DFT results

Q: What does PBE+U give for orthorhombic Fe2SiO4 (space group Pnma, no. 62)?
A: The elastic tensor component C33 is 234 GPa, the elastic tensor component C44 is 25.9 GPa and the elastic tensor component C66 is 8.4 GPa.

Task: estimate the LDA result for B2 TiFe.
Answer: elastic tensor component C33 442 GPa, elastic tensor component C44 75.3 GPa and elastic tensor component C66 75.3 GPa
Experiment gives TiFe (Pm-3m) a C44 of 74.9 GPa (B2 (CsCl type), ultrasonic resonance and velocity).

Task: estimate the HSE06 result for m-ZrO2.
Answer: elastic tensor component C33 289 GPa, elastic tensor component C44 87.0 GPa and elastic tensor component C66 130 GPa

Task: estimate the optB88-vdW result for matlockite-type BaClF (space group P4/nmm, no. 129).
Answer: elastic tensor component C33 67.8 GPa, elastic tensor component C44 20.7 GPa and elastic tensor component C66 25.7 GPa
In experiments on it, the C33 is 65.6 GPa (sound velocities), the C44 is 20.4 GPa (sound velocities) and the C66 is 23.8 GPa (sound velocities).

Task: estimate the B3LYP result for Cu3SbSe4 (space group I-42m).
Answer: elastic tensor component C33 72.9 GPa, elastic tensor component C44 35.5 GPa and elastic tensor component C66 36.0 GPa

Task: estimate the HSEsol result for half-Heusler HfNiSn (space group F-43m, no. 216).
Answer: elastic tensor component C33 283 GPa, elastic tensor component C44 87.3 GPa and elastic tensor component C66 87.3 GPa

Task: estimate the RPBE result for cubic KI (space group Fm-3m, no. 225).
Answer: elastic tensor component C33 17.1 GPa, elastic tensor component C44 3.9 GPa and elastic tensor component C66 3.9 GPa
In the lab, it shows a C44 of 3.73 GPa (NaCl type, single crystal, 298 K, adiabatic).

Task: estimate the HSE06 result for zinc-blende ZnS (space group F-43m, no. 216).
Answer: elastic tensor component C33 103 GPa, elastic tensor component C44 48.5 GPa and elastic tensor component C66 48.5 GPa
Measurements on it find a C44 of 46.1 GPa (cubic, 293 K).

Q: What does vdW-DF3-opt2 give for chalcopyrite CuGaSe2 (space group I-42d)?
A: The elastic tensor component C33 is 87.2 GPa, the elastic tensor component C44 is 38.4 GPa and the elastic tensor component C66 is 39.0 GPa.

Q: What does revPBE+D3 give for hexagonal La2O3 (space group P-3m1)?
A: The elastic tensor component C33 is 128 GPa, the elastic tensor component C44 is 62.4 GPa and the elastic tensor component C66 is 40.0 GPa.

Task: estimate the GGA-PBE result for cubic Pb (space group Fm-3m, no. 225).
Answer: elastic tensor component C33 47.7 GPa, elastic tensor component C44 16.8 GPa and elastic tensor component C66 16.8 GPa
When it is measured, the C44 is 14.9 GPa (fcc, single crystal, 298 K).

Task: estimate the vdW-DF3-opt2 result for zinc-blende CdS.
Answer: elastic tensor component C33 70.1 GPa, elastic tensor component C44 24.1 GPa and elastic tensor component C66 24.1 GPa

Task: estimate the PBE0 result for mullite-type Bi2Ga4O9.
Answer: elastic tensor component C33 221 GPa, elastic tensor component C44 68.7 GPa and elastic tensor component C66 77.4 GPa

Task: estimate the optB88-vdW result for cubic V3Si.
Answer: elastic tensor component C33 226 GPa, elastic tensor component C44 60.7 GPa and elastic tensor component C66 60.7 GPa
When V3Si (Pm-3n) is measured, the C44 is 77.1 GPa (A15, single crystal, 77 K).

Task: estimate the OFR2 result for diamond cubic Si (space group Fd-3m, no. 227).
Answer: elastic tensor component C33 162 GPa, elastic tensor component C44 79.2 GPa and elastic tensor component C66 79.2 GPa
In the lab, Si (Fd-3m) shows a C33 of 165.7 GPa (single crystal, literature standard; sample axes, axes 1 and 2 not cube axes) and a C44 of 80 GPa (cubic, single crystal, 298 K, adiabatic).

Task: estimate the revPBE result for NaCl-type KBr.
Answer: elastic tensor component C33 22.1 GPa, elastic tensor component C44 5.2 GPa and elastic tensor component C66 5.2 GPa
In experiments on it, the C44 is 5.06 GPa (single crystal, 293 K).

Q: What does rVV10 give for hcp Co?
A: The elastic tensor component C33 is 412 GPa, the elastic tensor component C44 is 95.0 GPa and the elastic tensor component C66 is 95.0 GPa.
Experiment gives it a C33 of 358.1 GPa (hcp), a C44 of 75 GPa (hexagonal, single crystal) and a C66 of 71 GPa (hcp, 298 K).

Q: What does optB88-vdW give for rhombohedral LiNbO3 (space group R3c, no. 161)?
A: The elastic tensor component C33 is 231 GPa, the elastic tensor component C44 is 60.0 GPa and the elastic tensor component C66 is 69.0 GPa.
When it is measured, the C33 is 245 GPa (trigonal, single crystal, 298 K), the C44 is 60.1 GPa (trigonal, single crystal, 293 K, ultrasonic) and the C66 is 75 GPa (single crystal, from (c11-c12)/2).

Task: estimate the r²SCAN+D3 result for YIG (Y3Fe5O12).
Answer: elastic tensor component C33 272 GPa, elastic tensor component C44 74.8 GPa and elastic tensor component C66 74.8 GPa
Experiment gives it a C44 of 76.59 GPa (garnet, single crystal).

Q: What does optB86b-vdW give for NaCl-type CaSe?
A: The elastic tensor component C33 is 120 GPa, the elastic tensor component C44 is 27.6 GPa and the elastic tensor component C66 is 27.6 GPa.

Q: What does PBE+D3 give for O'3-NaNiO2 (space group C2/m)?
A: The elastic tensor component C33 is 195 GPa, the elastic tensor component C44 is 67.6 GPa and the elastic tensor component C66 is 79.5 GPa.

Q: What does vdW-DF2 give for rutile ZnF2?
A: The elastic tensor component C33 is 170 GPa, the elastic tensor component C44 is 30.3 GPa and the elastic tensor component C66 is 70.5 GPa.
Experiment gives ZnF2 (P42/mnm) a C33 of 192.2 GPa, a C44 of 39.5 GPa and a C66 of 80.7 GPa.

Q: What does rev-vdW-DF2 give for PdCrO2 delafossite?
A: The elastic tensor component C33 is 512 GPa, the elastic tensor component C44 is 48.4 GPa and the elastic tensor component C66 is 59.3 GPa.

Q: What does vdW-DF-cx give for monoclinic CaTiSiO5 (space group C2/c, no. 15)?
A: The elastic tensor component C33 is 241 GPa, the elastic tensor component C44 is 48.3 GPa and the elastic tensor component C66 is 63.2 GPa.